Calculated properties

Task: estimate the DFT (LDA) result for VSn₃S₇Se in P3m1 (+2% (0001) biaxial strain, out-of-plane dimension fixed).
Answer: net magnetization 0.09 μB/atom

Task: estimate the DFT-HSE06 result for KEuHfCrO₆ in F4̄3m.
Answer: calculated energy gap 0.00 eV

Q: What does DFT-PBEsol give for SnTeSe in Cm?
A: The density of states within about 0.4 eV of the Fermi energy is 0.416 states/eV per atom.

Task: estimate the revPBE result for VMo₂N₃ in P3̄m1.
Answer: density of states within about 0.4 eV of the Fermi energy 0.469 states/eV per atom

Q: What does DFT-PBEsol give for In2PAs in Pmn21?
A: The average volume per atom is 26.7 A^3/atom.

Task: estimate the PW91 result for Hf₂TiVO₈ in Cm.
Answer: average volume per atom 13.5 A^3/atom

Task: estimate the rev-vdW-DF2 result for PbSnBr₂I₂ in Pm.
Answer: average electron effective mass 0.41 m₀

Q: What does WC give for B2 HfCo (at the lattice parameters of HfRu)?
A: The density of states within about 0.2 eV of the Fermi energy is 0.726 states/eV per atom, the ⟨vF⟩ is 3.801 10⁵ m/s, the spin polarization around the Fermi energy is 15.37 % and the largest on-site spin moment is 1.017 μ_B.

Q: What does DFT-PBE give for Pb₂SnSe₃ in I4/mmm (pressurized to 4 GPa)?
A: The average volume per atom is 27.1 A^3/atom.

Task: estimate the DFT-PBE result for NaRhO₂ in Fd3̄m.
Answer: calculated lowest direct band-gap energy E_dir 1.326 eV
As measured, NaRhO2 (R-3m) has a band gap of 1.8 eV (298 K, UV-vis diffuse reflectance).

Task: estimate the DFT-r2SCAN result for La₂VAlO₆ in P4/mmm.
Answer: calculated energy gap 0.00 eV

Task: estimate the LAK result for Co₃Ni₂Si₁₀ in Immm.
Answer: density of states within about 0.4 eV of the Fermi energy 0.196 states/eV per atom

Q: What does DFT-PBE give for IrPt7Si8 in Pm?
A: The density of states within about 0.4 eV of the Fermi energy is 0.241 states/eV per atom.

Q: What does PET-OMAD-S (machine-learned potential) give for a sheet of Ge₂SbScSe₅ (under an in-plane biaxial strain of -2%)?
A: The strain-induced change in total energy is 4.927 meV/atom and the average in-plane stress (tensile positive) is -2.746 N/m.

Task: estimate the DFT-HSE06 result for BaZnOS (barium zinc oxysulfide) in Cmcm.
Answer: calculated energy gap 3.41 eV
Experimentally, BaZnOS (Cmcm) has a band gap of 3.9 eV (powder, diffuse reflectance).

Task: estimate the DFT-PBEsol result for β1-NiZn in P4/mmm.
Answer: enthalpy of formation -0.27 eV per atom

Q: What does SevenNet-0 (machine-learned potential) give for delafossite copper scandium oxide in R3̄m?
A: The average volume per atom is 13.0 A^3/atom.
In experiments on it, the volume is 12.75 Å³/atom (diffraction).

Q: What does DFT-PBEsol give for Li4YTaO6 in C2?
A: The calculated lowest direct band-gap energy E_dir is 3.961 eV.

Task: estimate the PET-MAD-S 1.6 (machine-learned potential) result for HfV₃N₄ in R3̄m.
Answer: average volume per atom 9.4 A^3/atom

Task: estimate the DFT-PBE result for ZrTi2NbSi8 in Pm (-2% uniaxial strain along [100]).
Answer: average volume per atom 15.0 A^3/atom

Task: estimate the mBJ result for In₃ScO₆ in R3.
Answer: average electron effective mass 0.37 m₀

Q: What does DFT-PBEsol give for Mg₅ZnO₆ in Cmmm (pressurized to 5 GPa)?
A: The hole conductivity effective mass (directional harmonic mean) is 0.808 m₀.

Q: What does MACE-MPA-0 (machine-learned potential) give for CoCuAl₄O₈ in F4̄3m?
A: The polycrystalline longitudinal sound velocity is 8.010 km s⁻¹, the transverse acoustic velocity vT in polycrystalline form is 4.219 km s⁻¹ and the Debye temperature derived from elastic moduli is 655.8 K.

Task: estimate the PET-MAD-S 1.6 (machine-learned potential) result for Na₂Zr₃Cl₈ in R3m.
Answer: lowest zone-center optical phonon frequency (negative if imaginary) 83.34 cm-1

Q: What does AM05 give for W₂CoAl₅ in P4/mmm?
A: The net magnetization is 0.20 μB/atom.

Q: What does DFT-PBEsol give for TiMoC in P31m (at the lattice parameters of HfMoC)?
A: The density of states within about 0.2 eV of the Fermi energy is 0.705 states/eV per atom.

Task: estimate the rev-vdW-DF2 result for GaSBr in Pmmn.
Answer: ρ_calc 4.359 g cm⁻³, ⟨dNN⟩ 2.461 Å, lattice parameter a 3.554 Å, b lattice parameter 5.085 Å, unit cell dimension c 7.659 Å and mean bond length between the Ga site and its 6 nearest neighbours 2.508 Å

Q: What does mBJ give for CsGaO₂ in Fd3̄m (pressurized to 5 GPa)?
A: The calculated energy gap is 5.36 eV.

Q: What does DFT-PBE give for InBiS2 in P-6m2 (at 3 GPa) (remark: doubtful)?
A: The density of states within about 0.2 eV of the Fermi energy is 0.217 states/eV per atom.

Q: What does DFT-PBEsol give for SiC (silicon carbide) in Amm2 (under biaxial strain of +2% in the (001) plane) (remark: without LO-TO splitting)?
A: The highest phonon wavenumber at q = 0 (without LO–TO splitting) is 861 cm-1.
In experiments on unstrained SiC (3-layer polytype, F-43m), the highest zone-centre phonon is 795 cm⁻¹ (Raman).

Q: What does PET-MAD-S 1.6 (machine-learned potential) give for TeO3 in R-3c (at 10 GPa)?
A: The lowest zone-center optical phonon frequency (negative if imaginary) is 233.0 cm-1.

Task: estimate the DFT (LDA) result for PbTiO₃ (lead titanate) in Amm2.
Answer: calculated energy gap 1.69 eV